Calculated properties

Compound, Space group, Case, Theory, Remark, v_L (polycrystal) [km/s], Isotropic aggregate V_S [km/s], θ_D^el [K], lab value
L12 MnPt3, -, -, SevenNet-0 (machine-learned potential), -, 3.999, 1.562, 212.7, -
orthorhombic GaAlAsSb, I212121, -, r2SCAN, -, 4.941, 2.870, 320.7, -
B20 CoSi, P213, -, PET-MAD-S 1.6 (machine-learned potential), -, 7.358, 4.175, 631.4, "Debye temperature = 625 K (B20, from elastic constants)"
SnNF, F-43m, -, vdW-DF-C09, doubtful, 5.822, 3.160, 453.9, -
zinc-blende Si0.5Ge0.5, -, -, PBEsol, -, 6.308, 3.772, 447.0, -
cubic ScAuAl, F-43m, -, MACE-MPA-0 (machine-learned potential), -, 3.709, 1.736, 210.2, -
cubic antiperovskite Sr3PbO, -, -, CHGNet 0.3.0 (machine-learned potential), -, 3.581, 1.695, 186.1, -
CoNiCu, I4mm, -, PBEsol, -, 5.924, 3.151, 475.6, -
HfZn, Pm-3m, -, optB88-vdW, -, 3.947, 2.007, 255.4, -
cubic Cs2CdPbH6, Fm-3m, -, PET-MAD-S 1.6 (machine-learned potential), -, 3.141, 1.848, 235.3, -
cubic Mg2Pb, Fm-3m, -, PET-OMat-S (machine-learned potential), -, 3.391, 1.998, 218.4, Debye temperature = 244 K (300 K)
cubic Ta3VC4, Pm-3m, on the lattice of Hf3VC4, SevenNet-0 (machine-learned potential), -, 5.504, 2.853, 417.7, -
tetragonal CaGe2, I4/mmm, -, PBEsol, -, 4.141, 2.042, 246.2, -
cubic RbSnI3, -, -, PET-OMAD-S (machine-learned potential), -, 2.330, 1.227, 114.3, -
Au, Fm-3m, -, CHGNet 0.3.0 (machine-learned potential), -, 2.556, 0.655, 84.68, "longitudinal speed of sound = 3240 m/s (293 K, hard drawn), transverse speed of sound = 1200 m/s (293 K, hard drawn), Debye temperature = 165 K (compiled low-temperature limit)"
TlCl, Fm-3m, -, PBE, doubtful, 2.230, 1.109, 113.7, "TlCl (CsCl type, Pm-3m): transverse speed of sound = 1.159 km/s (298 K, Hill average from single-crystal constants, ultrasonic pulse); TlCl (Pm-3m): longitudinal speed of sound = 2.26 km/s (298 K); TlCl (cubic, Pm-3m): Debye temperature = 126 K (single crystal)"